DFT results

RhSn$_2$ [I4/mcm], (110) plane strained biaxially by +2% by r2SCAN meta-GGA (remark: without LO-TO splitting) → highest-frequency Γ mode without LO–TO splitting 209 1/cm
Mn$_3$PtN antiperovskite, lattice parameters set to Mn$_3$CuN values by r2SCAN meta-GGA (remark: without LO-TO splitting) → highest-frequency Γ mode without LO–TO splitting 624 1/cm
Na3VS2Se2 [Cmm2] by DFT (PBEsol) (remark: without LO-TO splitting) → highest-frequency Γ mode without LO–TO splitting 482 1/cm
Pb$_2$Hg$_3$Te$_5$ [I$\bar{4}$m2], lattice parameters set to Cd$_2$Hg$_3$Te$_5$ values by r2SCAN meta-GGA (remark: without LO-TO splitting) → highest-frequency Γ mode without LO–TO splitting 161 1/cm
In$_3$Al$_2$As$_5$ [R3m], +1.5% strain applied along the [0001] axis by DFT (PBEsol) (remark: without LO-TO splitting) → highest-frequency Γ mode without LO–TO splitting 351 1/cm
B2 RhMn, lattice parameters set to RhGa values by HSE06 hybrid DFT (remark: without LO-TO splitting) → highest-frequency Γ mode without LO–TO splitting 256 1/cm
Sr2TiO3F2 [P4/nmm] by DFT (PBEsol) (remark: without LO-TO splitting) → highest-frequency Γ mode without LO–TO splitting 878 1/cm
rock-salt ZrN [Fm-3m], -2.4% biaxial strain in the (111) plane by r2SCAN meta-GGA (remark: without LO-TO splitting) → highest-frequency Γ mode without LO–TO splitting 515 1/cm
HgIn4Sb4S [R3m] by DFT (PBEsol) (remark: without LO-TO splitting) → highest-frequency Γ mode without LO–TO splitting 292 1/cm
CsGeBr$_3$ (cesium tribromogermanate) [Pnma] by HSE06 hybrid DFT (remark: without LO-TO splitting) → highest-frequency Γ mode without LO–TO splitting 209 1/cm; vs experimental value: CsGeBr3 (R3m): highest zone-centre phonon 160 cm⁻¹ (powder, unpolarised Raman)
Ti2Fe3P2 [R3m] by PBEsol+U (remark: without LO-TO splitting) → highest-frequency Γ mode without LO–TO splitting 386 1/cm
B2 PdAl, (001) plane strained biaxially by -1.2% by EAM (force field) (remark: without LO-TO splitting) → highest-frequency Γ mode without LO–TO splitting 230 1/cm
ZnNbF6 [P312], +1.6% biaxial strain in the (0001) plane by r2SCAN meta-GGA (remark: without LO-TO splitting) → highest-frequency Γ mode without LO–TO splitting 613 1/cm
Ta$_5$Re [P4/mmm] by HSEsol (remark: without LO-TO splitting) → highest-frequency Γ mode without LO–TO splitting 198 1/cm
SrCu$_2$SiS$_3$Se [P1], ε$_{biax}$ = +1.6% in the (001) plane, all other strains zero by DFT (PBEsol) (remark: without LO-TO splitting) → highest-frequency Γ mode without LO–TO splitting 481 1/cm
TiW$_3$ [P4/mmm] by r2SCAN meta-GGA (remark: without LO-TO splitting) → highest-frequency Γ mode without LO–TO splitting 304 1/cm